First-principles data

HSE gives MgPd5 intermetallic (Cmmm, No. 65) (+2.4% biaxial strain in the (001) plane) a calculated band gap of 0.0 eV.
r²SCAN predicts that cesium hexabromotungstate(IV) (Cs2WBr6) (Fm-3m, No. 225) has a volume of 35 Å³ per atom. Experiment gives it a volume of 34.34 Å³/atom (diffraction).
GGA-PBEsol gives CuHg2AlS4 (copper mercury aluminum sulfide) (I-4, No. 82) a calculated band gap of 0.2 eV.
GGA-PBEsol predicts that BaSrCaAs2 (barium strontium calcium arsenide) (Cmc21, No. 36) has an electron effective mass of 0.35 electron masses.
r²SCAN+SOC predicts that TaHfVN3 (tantalum hafnium vanadium nitride) (P-6, No. 174) has a volume of 11 Å³ per atom.
r²SCAN gives ScZrRh2 intermetallic (Fm-3m, No. 225) a volume of 17 Å³ per atom.
r²SCAN predicts that OsRuFe2P8 (osmium ruthenium iron phosphide) (C2/m, No. 12) (+2% uniaxial strain along [001], other dimensions held) has a lowest optical phonon at the zone centre (negative if imaginary) of 124.2 cm⁻¹.
r²SCAN predicts that K3Sr3P2Sb (P-62m, No. 189) (remark: doubtful) has a hole mass (harmonic mean over directions) of 0.978 m_e.
OFR2 predicts that Cu2ZnSiS2Se2 (Fmm2) has a hole mass (harmonic mean over directions) of 0.416 m_e.
r²SCAN+rVV10 gives W3Mn intermetallic (Cmmm, No. 65) a density of states within about 0.2 eV of the Fermi level of 0.611 states/eV per atom, a mean Fermi velocity of 4.846 10⁵ m/s, a spin polarisation near the Fermi level of -3.53 % and a largest spin moment on one atom of 2.805 μB.
r²SCAN predicts that GaAl2B2P5 (R3m, No. 160) has a density of 2.954 g/cm³, a mean distance to the nearest neighbour of 2.141 Å, a lattice constant a of 3.608 Å, a lattice constant c of 44.91 Å and a mean distance from the P site to its first shell of neighbours of 2.217 Å.
GGA-PBEsol predicts that La2Ag2O5 (lanthanum silver oxide) (C2/m, No. 12) (at 8 GPa) has a lowest optical phonon at the zone centre (negative if imaginary) of 68.15 cm⁻¹.
HSE gives CoSn (P63/mmc) a lowest optical phonon at the zone centre (negative if imaginary) of 147.6 cm⁻¹.
r²SCAN gives Al4AuCu intermetallic (I422, No. 97) (on the lattice of Mg4AuCu) a lowest optical phonon at the zone centre (negative if imaginary) of 56.75 cm⁻¹.
HSE06+D3(BJ) gives CuGaSTe (P-3m1, No. 164) a volume of 21 Å³ per atom.
PET-MAD-S 1.6 (machine-learned potential) predicts that InSnBr3 (C2/m) has a shear modulus (Hill average) of 4.27 GPa, a Young's modulus (Hill average) of 11.29 GPa, a highest zone-centre vibration of the computed cell of 166.6 cm⁻¹, a Poisson's ratio (Hill average) of 0.322, a longitudinal speed of sound in a polycrystal of 1.940 km/s and a transverse speed of sound in a polycrystal of 0.994 km/s.
HSE gives Pb3SeTe2 (Immm) (remark: without LO-TO splitting) a highest zone-center phonon of 115 cm⁻¹.
GGA-PBEsol gives Cu3In2FeS6 (copper indium iron sulfide) (C2, No. 5) (remark: not the ground state) a density of 4.735 g/cm³, a mean distance to the nearest neighbour of 2.297 Å, a lattice constant a of 11.95 Å, a lattice constant b of 5.408 Å, a lattice constant c of 7.609 Å and a β of the conventional cell of 107.5 °.
DFT-LDA predicts that Ta6C5 (tantalum carbide) (C2/m, No. 12) has a density of states within about 0.4 eV of the Fermi level of 0.312 states/eV per atom.
GGA-PBEsol predicts that Y2ZnIn intermetallic (Fm-3m, No. 225) has a calculated band gap of 0.0 eV.
TM predicts that Co2Ga2Ge (cobalt gallium germanide) (P-3m1, No. 164) (remark: doubtful: the cell isn't fully relaxed) has a density of states within about 0.2 eV of the Fermi level of 0.653 states/eV per atom.
r²SCAN predicts that Zr2PtNiGe2 (zirconium platinum nickel germanide) (P-4m2, No. 115) has a lowest optical phonon at the zone centre (negative if imaginary) of 125.8 cm⁻¹, a mean lattice thermal conductivity at 300 K of 10.43 W/(m K), a lattice thermal conductivity across the c axis at 300 K of 10.99 W/(m K), a lattice thermal conductivity along the c axis at 300 K of 9.324 W/(m K) and a mean lattice thermal conductivity at 300 K with a single isotope of each element of 11.08 W/(m K).
GGA-PBEsol gives SrCd2Si2 (strontium cadmium silicide) (I4/mmm, No. 139) a resistivity from phonons at 300 K (in the basal plane) of 29.98 μΩ cm, a resistivity from phonons at 300 K (along c) of 36.12 μΩ cm, an electron-phonon coupling constant λ of 0.378 and an electrons' mean free path at 300 K of 8.579 nm.
HSE predicts that Hf2NiGa3 intermetallic (R-3m, No. 166) has a formation energy of -0.5 eV per atom.